* ordered Si₀.₅Ge₀.₅ (space group Pmma), ε_biax = -1% in the (100) plane: LDA cell volume per atom 20.3 Å³ per atom
* HfSSe, two-dimensional crystal: HSE06@PBE VBM depth below vacuum 6.16 eV
* rock-salt tin monoselenide (space group Fm-3m): PBE cell volume per atom 28.2 Å³ per atom; vs measured: volume = 27.27 Å³/atom (diffraction)
* ordered Hf₀.₅Ti₀.₅Se₂ (space group P-3m1), cell parameters taken from HfTiS₄: PBE+D3(BJ) DOS near EF (about ±0.2 eV) 0.245 states/eV per atom, arithmetic mean of the Voigt and Reuss shear moduli 46.15 GPa, Young's modulus (Voigt–Reuss–Hill average) 114.8 GPa, elastic stiffness coefficient c11 145.3 GPa, elastic stiffness coefficient c12 36.40 GPa, elastic stiffness coefficient c13 42.67 GPa
* tungsten mononitride (space group P6₃mc): r2SCAN cell volume per atom 11.8 Å³ per atom; vs measured: WN (P-6m2): volume = 10.23 Å³/atom (diffraction)
* NaHgHBr2 (space group Pmmm), at 5 GPa: RPBE computed band gap 0.00 eV
* La2CdSiO6 (space group P4/mmm), on the lattice of La2CoSiO6: PBEsol computed band gap 0.00 eV
* copper(II) fluoride (space group Pbca), +1% uniaxial deformation along [100]: MACE-MPA-0+D3(BJ) (machine-learned potential) cell volume per atom 11.8 Å³ per atom; vs measured: unstrained CuF2 (P21/c): volume = 11.45 Å³/atom (diffraction)
* NaMg₂As₂ (space group R-3m): rev-vdW-DF2 cell volume per atom 23.4 Å³ per atom
* AgNiCu₂ (space group Cm): SevenNet-0 (machine-learned potential) bulk modulus K 134 GPa
* K₂NiO₂ (space group I4/mmm), ε_biax = -1% in the (001) plane: PET-OMat-S (machine-learned potential) (remark: without LO-TO splitting) highest optical phonon frequency at Γ 768 1/cm
* vacancy-ordered double perovskite cesium tellurium chloride (space group Fm-3m): PBEsol harmonic average of the effective mass of holes over crystal directions 2.103 m0